Computed values

kotulskite (PdTe) was studied in GGA-PBEsol, where its ρ0λ along c equals 6.850 10⁻¹⁶ Ω m².
Within GGA-PBE, D022 TaAl3 is found to have an average DOS within approximately ±0.2 eV of the Fermi level of 0.165 states/eV per atom and a Fermi velocity averaged over the Fermi surface of 3.479 10⁵ m/s.
Within GGA-PBEsol, Ca2As (I4/mmm) is found to have an elastic tensor component C44 of 29.69 GPa, a Hill-averaged Poisson ratio of 0.184, a longitudinal sound velocity vl (polycrystalline) of 5.090 km s⁻¹, a transverse acoustic velocity vT in polycrystalline form of 3.167 km s⁻¹ and a ΘD (elastic) of 349.0 K.
Within GGA-PBEsol, rocksalt MgSe (+1.5% uniaxial deformation along [110]) is found to have a volume of 20.4 Å3/atom.
Within GGA-PBEsol, 3R-CaSi2 (R-3m) (+1.2% uniaxial strain along [1-100]) is found to have an electrical resistivity at 300 K of 33.5 uOhm cm. In the lab, unstrained CaSi2 (3-layer polytype, R-3m) shows a resistivity of 33.2 μΩ cm (polycrystal, 273 K).
Within GGA-PBEsol, BaGaSiH (P3m1) (remark: without LO-TO splitting) is found to have a highest-frequency Γ mode without LO–TO splitting of 1136 1/cm.
Within r2SCAN meta-GGA, rock-salt LaP (Fm-3m) is found to have an a-axis length of 6.071 Å, a mass per unit volume of 5.042 g/cc, an average nearest-neighbor distance of 3.036 Å, a smallest first-neighbour distance of phosphorus of 3.036 Å and a longest P bond length in the first coordination shell of 3.036 Å. When it is measured, a = 6.025 Å (X-ray diffraction) and the density is 5.22 g/cm³.
hcp Ti (external pressure of 1.5 GPa) was studied in GGA-PBEsol, where its a-axis length equals 2.890 Å, its c equals 4.568 Å, its mass per unit volume equals 4.812 g/cc, its average nearest-neighbor distance equals 2.828 Å, its smallest first-neighbour distance of titanium equals 2.828 Å and its longest Ti bond length in the first coordination shell equals 2.890 Å. Measurements on Ti (P63/mmc) at ambient pressure find a = 2.951, c = 4.679 Å and a density of 4.55 g/cm³ (printed as specific gravity).
Within GGA-PBEsol, AlB2-type ZrB2 is found to have an average DOS within approximately ±0.2 eV of the Fermi level of 0.102 states/eV per atom, a direction-averaged ωp of 4.431 eV, an intraband plasma frequency ωp (E ∥ ab) of 4.524 eV, a Drude plasma energy ħω_p along the c axis of 4.240 eV, an orientation-averaged ρλ product of 23.04 10⁻¹⁶ Ω m² and a product of resistivity and electron mean free path in the ab plane of 21.98 10⁻¹⁶ Ω m².
WGeTa (I4mm) was studied in r2SCAN meta-GGA, where its ΘD (elastic) equals 311.7 K.
Within GGA-PBEsol, TiNbCN (P4/mmm) is found to have a lowest zone-center optical phonon frequency (negative if imaginary) of 236.6 1/cm.
ScB2 (P6/mmm) (constrained to the YB2 lattice) was studied in PET-OMAD-S (machine-learned potential), where its elastic tensor component C44 equals 89.83 GPa, its Hill-averaged Poisson ratio equals 0.042, its longitudinal sound velocity vl (polycrystalline) equals 8.842 km s⁻¹, its transverse acoustic velocity vT in polycrystalline form equals 6.114 km s⁻¹ and its ΘD (elastic) equals 869.0 K. Measurements on unstrained ScB2 (P6/mmm) find a Debye temperature of 550 K (calorimetric, low temperature, acoustic modes only convention, low-temperature heat capacity).
TaB2 (P6/mmm) (constrained to the HfB2 lattice) was studied in r2SCAN meta-GGA, where its average DOS within approximately ±0.2 eV of the Fermi level equals 0.359 states/eV per atom and its Fermi velocity averaged over the Fermi surface equals 8.341 10⁵ m/s.
Within GGA-PBEsol, Hf2CuAl (Fm-3m) is found to have a lowest zone-center optical phonon frequency (negative if imaginary) of 90.52 1/cm.
rock-salt SrTe (Fm-3m) (+1.2% biaxial strain in the (110) plane) was studied in DFT-LDA, where its volume equals 35.6 Å3/atom.
Within DFT-LDA, A15 V3Pt (Pm-3n) is found to have a calculated E_gap of 0.00 eV. Measurements on it find a band gap of 0 eV (a metal, no gap).
akimotoite (MgSiO3) (R-3) was studied in PET-OMAD-S (machine-learned potential) (remark: without LO-TO splitting), where its highest-frequency Γ mode without LO–TO splitting equals 774 1/cm. Measurements on it find a highest zone-centre phonon of 802 cm⁻¹ (powder, 293 K, Raman spectroscopy).
Within AM05, NiAs-type NiTe (P6_3/mmc) is found to have an average DOS within approximately ±0.2 eV of the Fermi level of 0.548 states/eV per atom.
rock-salt SrSe (Fm-3m) was studied in SCAN, where its calculated minimum direct band gap equals 3.226 eV. In the lab, SrSe (Fm-3m) shows a smallest direct gap of 4.47 eV (single crystal, optical spectra).
Pd (+1.5% biaxial strain parallel to (001)) was studied in PET-MAD-S 1.6 (machine-learned potential), where its strain energy equals 1.565 meV atom⁻¹ and its mean in-plane stress (negative in compression) equals 1.187 GPa.
Within SevenNet-0 (machine-learned potential), L12 ScAl3 (Pm-3m) is found to have a volume of 17.5 Å3/atom.
Within GGA-PBEsol, NaAg2 (Fd-3m) (+1% biaxial strain parallel to (001)) is found to have a volume of 20.4 Å3/atom. When unstrained NaAg2 (Fd-3m) is measured, the volume is 20.72 Å³/atom (diffraction).
Within r2SCAN meta-GGA, Hg4Se3S (P-43m) (remark: doubtful: it includes the strain energy of another functional's geometry) is found to have a mixing energy relative to HgS and HgSe in the F-43m structure of 3.524 meV atom⁻¹.
Within HSE06 hybrid DFT, Cd2SeS (P-4m2) (remark: doubtful: it includes the strain energy of another functional's geometry) is found to have a mixing energy relative to CdS and CdSe in the F-43m structure of 5.991 meV atom⁻¹.